jamesonite FePb4S14Sb6 | r2SCANh (remark: in its own antiferromagnetic order) | net moment: 0.00 μB/atom
trirutile cobalt antimonate | PBE+U (remark: in its own antiferromagnetic order) | net moment: 0.00 μB/atom
monoclinic cupric oxide (C2/c) | vdW-DF2 | net moment: 0.00 μB/atom
nickel orthosilicate spinel | revPBE (remark: in its own antiferromagnetic order) | net moment: 0.00 μB/atom
Lu-Co compound LuCo3 (R-3m) | r2SCAN0 | net moment: 1.14 μB/atom
L12 Pd3Y | r2SCAN+D4 | net moment: 0.00 μB/atom
CdI2-type vanadium(II) chloride | BLYP (remark: it relaxed far from the starting structure; in its own antiferromagnetic order) | net moment: 0.00 μB/atom
bcc iron | r2SCAN | net moment: 2.65 μB/atom; vs experimental value: saturation moment per atom = 2.22 μB (from saturation magnetisation)
CoFe2O4 (cobalt ferrite) (Imma) | r2SCANh | net moment: 0.43 μB/atom; vs experimental value: CoFe2O4 (spinel, Fd-3m): saturation moment per atom = 0.529 μB
barringerite (diiron phosphide) | vdW-DF2 | net moment: 0.99 μB/atom; vs experimental value: saturation moment per atom = 0.9567 μB (hexagonal Fe2P type, magnetisation)
FeGeH6O6 (P1) | HSE06+D3 (remark: D3 may have made this false) | net moment: 0.14 μB/atom
kamiokite (Fe2Mo3O8) | r2SCAN0 (remark: in its own antiferromagnetic order) | net moment: 0.00 μB/atom
O18Pb2Se5V3 (Pnma) | LDA (remark: in its own antiferromagnetic order) | net moment: 0.00 μB/atom
TiMn2 (P63/mmc) | PBE | net moment: 0.00 μB/atom
spinel cadmium ferrite | PBE (remark: in its own antiferromagnetic order) | net moment: 0.00 μB/atom
FeB-type lanthanum monosilicide | r2SCAN0 | net moment: 0.24 μB/atom